MgO6Sn2Zn (space group No. 146), +2.4% isotropic strain within the (0001) plane by rigid-ion Morse (force field) → E_strain 13.51 meV atom⁻¹, average of the two in-plane principal stresses (tension taken as positive) 7.708 GPa
AsIn4N3 (space group No. 38), +1% isotropic strain within the (010) plane by LAK → density of states within about 0.2 eV of the Fermi energy 0.099 states/eV per atom
ideal beta-cristobalite GeO2 (space group Fd-3m) by PET-MAD-S 1.6 (machine-learned potential) → V/N 21 Å³ per atom; vs experimental value: GeO2 (P42/mnm): volume = 9.23 Å³/atom (diffraction)
perovskite F3KNi (space group No. 221) by r2SCAN meta-GGA (remark: doubtful) → lowest optical phonon frequency at Γ (imaginary shown as negative) 157.5 cm-1